r²SCAN+U+rVV10 predicts that Rb3FeCl5 (space group I422, No. 97) has an E_form of -1.92 eV atom⁻¹.
As measured, Dy2O3 (cubic, Ia-3) has a formation enthalpy of -1863.2 kJ/mol (298 K). r2SCAN meta-GGA gives Dy2O3 (space group P-3m1) an E_form of -3.86 eV atom⁻¹.
r2SCAN meta-GGA predicts that Cs2Li2SnO4 (space group P-1, No. 2) has an E_form of -1.82 eV atom⁻¹.
r²SCAN+rVV10 gives Nb2OTe2 (space group I4/mmm, No. 139) an E_form of -1.15 eV atom⁻¹.
r²SCAN+rVV10 gives Sr2GaOsO6 (space group R-3m, No. 166) an E_form of -2.32 eV atom⁻¹.
As measured, LuOCl (R-3m) has a formation enthalpy of -976.9 kJ/mol (powder, average of published experimental values). optB86b-vdW predicts that LuOCl (space group R-3m, No. 166) has an E_form of -3.26 eV atom⁻¹.
DFT (PBEsol) gives Ra2CaMoO6 (space group Fm-3m, No. 225) an E_form of -2.73 eV atom⁻¹.
r2SCAN meta-GGA predicts that Na3Li4Cu2Br11 (space group P-1, No. 2) has an E_form of -1.32 eV atom⁻¹.
r²SCAN+U+rVV10 gives TlVI4 (space group I41/a, No. 88) an E_form of -0.53 eV atom⁻¹.
r2SCAN meta-GGA predicts that Cs3Al2TaO7 (space group P63/mmc, No. 194) has an E_form of -2.74 eV atom⁻¹.
r²SCAN+rVV10 gives BaICl (space group P4/nmm) an E_form of -2.61 eV atom⁻¹.
r2SCAN meta-GGA predicts that Rh8Hg3Zn3Sn2 (space group Pm-3m) has an E_form of -0.25 eV atom⁻¹.
In the lab, PtBr2 (phase not stated) shows a formation enthalpy of -82 kJ/mol (298 K). HSE06+D3 gives PtBr2 (space group R-3m, No. 166) an E_form of -0.26 eV atom⁻¹.
r2SCAN meta-GGA predicts that Ca3Ni2Cu2Si4 (space group Immm) has an E_form of -0.54 eV atom⁻¹.
r2SCAN meta-GGA gives SrZrTeO6 (space group P312, No. 149) an E_form of -2.53 eV atom⁻¹.
HSEsol predicts that NaCuS (space group Pnma, No. 62) has an E_form of -0.76 eV atom⁻¹.
r²SCAN+U predicts that Cd4CoI10 (space group I-4, No. 82) has an E_form of -0.62 eV atom⁻¹.
r²SCAN+U predicts that BaLaMn2O6 (space group Fm-3m, No. 225) has an E_form of -2.74 eV atom⁻¹.
DFT (PBE) gives UPS (space group I4mm) an E_form of -1.19 eV atom⁻¹.
r²SCAN+rVV10 predicts that CuAuIn2Te4 (space group P-42m, No. 111) has an E_form of -0.30 eV atom⁻¹.
r2SCAN meta-GGA gives Zr3Pt2 (space group P42/mnm, No. 136) an E_form of -0.93 eV atom⁻¹.
As measured, Ni3Ge (Pm-3m) has a formation enthalpy of -117 kJ/mol, or -0.303 eV/atom. r2SCAN meta-GGA predicts that Ni3Ge (space group I4/mmm) has an E_form of -0.20 eV atom⁻¹.
r²SCAN+rVV10 predicts that BiHgO2I (space group Pnma, No. 62) has an E_form of -0.85 eV atom⁻¹.
r2SCAN meta-GGA gives Pb2BiO6 (space group P42/mnm, No. 136) an E_form of -0.99 eV atom⁻¹.
r2SCAN meta-GGA gives Fe6ZnInH2 (space group P4/mmm, No. 123) an E_form of 0.03 eV atom⁻¹.
r²SCAN+U predicts that Y2MnInO6 (space group Pmc21) has an E_form of -2.98 eV atom⁻¹.
rev-vdW-DF2 predicts that PdTaNbS6 (space group Cm, No. 8) has an E_form of -0.91 eV atom⁻¹.
r2SCAN meta-GGA predicts that NaAgS (space group Fddd, No. 70) has an E_form of -0.75 eV atom⁻¹.
DFT (PBE) predicts that KBaVS4 (space group P21/m, No. 11) has an E_form of -1.40 eV atom⁻¹.
r2SCAN meta-GGA gives Mn6CuZnC2 (space group Fm-3m, No. 225) an E_form of -0.07 eV atom⁻¹.
r²SCAN+rVV10 gives SrMg2Sb2 (space group P-3m1, No. 164) an E_form of -0.93 eV atom⁻¹.
r2SCAN meta-GGA predicts that ordered K1.5Li1.5As (space group R-3m, No. 166) has an E_form of -0.62 eV atom⁻¹.